* CuIn₅S₄Se₄ [P4̄2m]: M06 theoretical smallest direct gap 1.877 eV
* Ga₂Al₄N₃P₃ [Cm]: TPSS theoretical smallest direct gap 0.492 eV
* Cd₂Zn₃S₂Te₃ [R3m], (0001)-plane biaxial strain: +2%, cell clamped out of plane: DFT-PBEsol (remark: doubtful: the gap is so narrow that the bands may be crossed or inverted) theoretical smallest direct gap 0.113 eV
* RbMg₄Bi₃ [P4/mmm]: DD-RSH-CAM theoretical smallest direct gap 1.150 eV
* antimony(V) chloride [P2₁/c], at 2 GPa: HSE06+D3(BJ) theoretical smallest direct gap 2.954 eV, hole mass (harmonic mean over directions) 2.050 m_e
* Pb₅SnS₅Te [P3m1], -1% (0001) biaxial strain: HSE03 theoretical smallest direct gap 0.799 eV
* SrP₃ [C2/m]: mBJ theoretical smallest direct gap 0.387 eV
* CaGe₄O₉ [C2], +0.5% (010) biaxial strain: hybrid DFT (HSE06) theoretical smallest direct gap 5.099 eV
* Hg6S4SeTe [P3m1]: PBE0 theoretical smallest direct gap 0.773 eV
* RbCuF₆ [R3̄]: MS1 theoretical smallest direct gap 1.384 eV
* H8NC3Cl [P21/c], +2.4% uniaxial strain along [010], other dimensions held: DD-RSH-CAM theoretical smallest direct gap 9.467 eV
* boron monophosphide [P6₃/mmc]: DFT (LDA) theoretical smallest direct gap 0.766 eV; vs expt.: BP (F-43m): smallest direct gap 4.25 eV (film, photo- and electroreflectance)
* BaSrAl₄O₄Se₄ [C222]: mBJ theoretical smallest direct gap 4.647 eV
* RbGaTe₂ [Ama2]: DFT (r2SCAN) theoretical smallest direct gap 1.573 eV
* C2H18CdN2O12S2 [P-1], at 1.5 GPa: r2SCAN+D3(BJ) theoretical smallest direct gap 5.860 eV
* C₂I₄O₂Pt₂ [C2/c], at 2 GPa: GW (G0W0@r2SCAN) theoretical smallest direct gap 2.931 eV